Computed values

We ran HISS on Pd2Si (Fm-3m) and found that its volume is 15 Å³/atom. As measured, Pd2Si (P-62m) has a volume of 13.94 Å³/atom (diffraction).
When ordered SnSe0.5Te0.5 (Pmmn) is calculated with r2SCAN+SOC, the formation energy is -0.3 eV/atom.
When Ba3MgCd2O6 (C2) is calculated with PBEsol, the static dielectric constant is 17.
When alpha-MgH2 is calculated with PBEsol, the bulk modulus is 52 GPa. Experiment gives it a bulk modulus of 45 GPa (TiO2 type).
When CoAl3 (P63/mmc) is calculated with r2SCAN+rVV10, the density of states within about 0.2 eV of the Fermi level is 0.175 states/eV per atom.
We ran HSE06 on TaLuO4 (P2/c) (+1.6% uniaxial strain along [010]) and found that its lowest optical phonon at the zone centre (negative if imaginary) is 92.41 cm⁻¹.
When Au5MgSr (I-4m2) is calculated with PBEsol, the lowest optical phonon at the zone centre (negative if imaginary) is 51.46 cm⁻¹, the resistivity from phonons at 300 K (in the basal plane) is 16.78 μΩ cm, the resistivity from phonons at 300 K (along c) is 22.57 μΩ cm, the electron-phonon coupling constant λ is 0.345 and the electrons' mean free path at 300 K is 9.693 nm.
When chalcopyrite GaCuSe2 (at 1 GPa) is calculated with r²SCAN, the bulk modulus is 75 GPa. Measurements on GaCuSe2 (chalcopyrite, I-42d) at ambient pressure find a bulk modulus of 71 GPa.
We ran PBEsol+DMFT on VS2 (R3m) and found that its largest lasting moment of a d shell in the paramagnet is 0.473 μB, its largest instantaneous moment of a d shell is 1.806 μB and its mass enhancement of the quasiparticles is 1.491.
We ran HSE06 on full-Heusler Fe2MnSi (-1.6% biaxial strain in the (110) plane) and found that its theoretical band gap is 0.0 eV.
When SrCu (R-3m) (-3% uniaxial strain along [0001], other dimensions held) is calculated with SevenNet-l3i5 (machine-learned potential), the lowest optical phonon at the zone centre (negative if imaginary) is 72.86 cm⁻¹.
When KClF2 (R-3m) is calculated with SevenNet-l3i5 (machine-learned potential), the shear modulus (Hill average) is 5.73 GPa, the Young's modulus (Hill average) is 15.75 GPa, the elastic constant C11 is 35.72 GPa, the elastic constant C12 is 12.73 GPa, the elastic constant C13 is 14.14 GPa and the elastic constant C33 is 33.47 GPa.
We ran r2SCAN+D3(BJ) on Te5Se3O16 (Pm) and found that its theoretical band gap is 3.7 eV.
We ran r²SCAN on ordered BaLaTe1.5S0.5 (Cm) and found that its mean distance from Te to its 6 nearest neighbours is 3.357 Å and its mean distance from S to its 6 nearest neighbours is 3.142 Å.
When ScInCu2O4 (P2/m) (on the lattice of Cu2InAlO4) is calculated with r²SCAN, the mean distance to the nearest neighbour is 1.854 Å and the mean distance from the Sc site to its 6 nearest neighbours is 2.054 Å.
We ran HSE06 on CuAu-ordered Ga0.5Al0.5As (at 8 GPa) and found that its volume is 21 Å³/atom.
We ran PBEsol on PbMgSeS (P1) (remark: doubtful: it relaxed to a cell whose proportions differ from the given one's by over 8%; without LO-TO splitting) and found that its highest zone-center phonon is 358 cm-1.
When Pd2PtTi (P4/mmm) (on the lattice of HfPtPd2) is calculated with PET-OMAD-S (machine-learned potential) (remark: without LO-TO splitting), the highest zone-center phonon is 177 cm-1.
When EuMg2Ag (Cmcm) is calculated with r²SCAN, the density of states within about 0.4 eV of the Fermi level is 1.675 states/eV per atom, the spin polarisation near the Fermi level is 70.15 %, the shear modulus (Hill average) is 20.88 GPa, the Young's modulus (Hill average) is 52.94 GPa, the highest zone-centre vibration of the computed cell is 223.1 cm⁻¹ and the largest spin moment on one atom is 6.936 μB.
We ran v2-sregTM on L12 AgPt3 (Pm-3m) (+1.6% uniaxial strain along [001], other dimensions held) and found that its mean Fermi velocity is 4.177 10⁵ m/s.
When Sr4P2ClBr (P2/m) is calculated with GAM, the bulk modulus is 30 GPa.
We ran PBEsol on ordered Hf0.5Ti1.5Zr2N (Fmmm) and found that its longitudinal speed of sound in a polycrystal is 5.941 km/s, its transverse speed of sound in a polycrystal is 3.266 km/s and its elastic Debye temperature is 426.4 K.
We ran PET-OMat-S (machine-learned potential) on GeSi2 (Imma) (at 4 GPa) and found that its volume is 20 Å³/atom.
When NiFeMn2 (Pmm2) (at 4 GPa) is calculated with r²SCAN (remark: without LO-TO splitting), the highest zone-center phonon is 342 cm-1.